- triclinic NbBr5 [P-1, #2]: DFT-PBE a 7.325 angstrom, cell length b 7.863 angstrom, length of lattice vector c 10.278 angstrom, angle between the b and c axes 109.75 degrees, beta 90.41 degrees, γ 116.48 degrees
- GaCl3 [C2/m]: vdW-DF2 a 12.062 angstrom, cell length b 7.051 angstrom, length of lattice vector c 7.045 angstrom, beta 124.64 degrees
- SrIn2As2 [P63/mmc]: optB86b-vdW a 4.261 angstrom, length of lattice vector c 18.106 angstrom [measured: a = 4.215, c = 18.067 Å (hexagonal)]
- cubic ZnTe [F-43m, #216]: revPBE+D3 a 6.054 angstrom [measured: a = 6.09 Å (zincblende, 300 K)]
- CaC2-type LuC2: optB86b-vdW a 3.541 angstrom, length of lattice vector c 6.029 angstrom [measured: a = 3.563, c = 5.964 Å (diffraction)]
- trigonal SrGe2: B3LYP a 4.174 angstrom, length of lattice vector c 5.291 angstrom [measured: a = 4.104, c = 5.165 Å (experimental value quoted from Evers et al.)]
- inverse spinel CoFe2O4 [Imma, #74]: HSE06+D3 (remark: D3 may have made this false) a 5.901 angstrom, cell length b 5.858 angstrom, length of lattice vector c 8.350 angstrom
- monoclinic KLuW2O8: PBE+U a 10.867 angstrom, cell length b 10.401 angstrom, length of lattice vector c 7.531 angstrom, beta 131.06 degrees [measured: a = 10.576, b = 10.214, c = 7.487 Å (single crystal, single-crystal X-ray diffraction, on the paper's own axes)]
- Li2MoO4 [R-3]: LAK a 14.305 angstrom, length of lattice vector c 9.532 angstrom [measured: a = 14.24 Å]
- monoclinic Bi7O5F11 [C2, #5]: AM05 a 13.494 angstrom, cell length b 5.618 angstrom, length of lattice vector c 9.203 angstrom, beta 95.78 degrees [measured: a = 13.524, b = 5.529, c = 9.189 Å (293 K, powder X-ray diffraction, on the paper's own axes)]
- orthorhombic PbBr2: optB86b-vdW a 7.995 angstrom, cell length b 4.738 angstrom, length of lattice vector c 9.621 angstrom [measured: a = 8.059, b = 4.732, c = 9.54 Å (diffraction, on the paper's own axes)]
- zinc blende BN: rVV10 a 3.639 angstrom [measured: a = 3.615 Å (zincblende, 298 K)]
- K2Mg(CO3)2 [R-3m]: DFT-r2SCAN a 5.147 angstrom, length of lattice vector c 17.174 angstrom [measured: a = 5.155, c = 17.31 Å (298 K, synchrotron powder XRD)]
- α-Zr: DFT-r2SCAN a 3.247 angstrom, length of lattice vector c 5.151 angstrom [measured: a = 3.23 Å (hexagonal)]
- matlockite-type PbBrF: SCAN a 4.163 angstrom, length of lattice vector c 7.713 angstrom [measured: a = 4.19, c = 7.61 Å (E0_1 type)]
- phenacite-type Ge3N4: vdW-DF-cx a 8.066 angstrom, length of lattice vector c 3.090 angstrom [measured: a = 8.032 Å (powder diffraction)]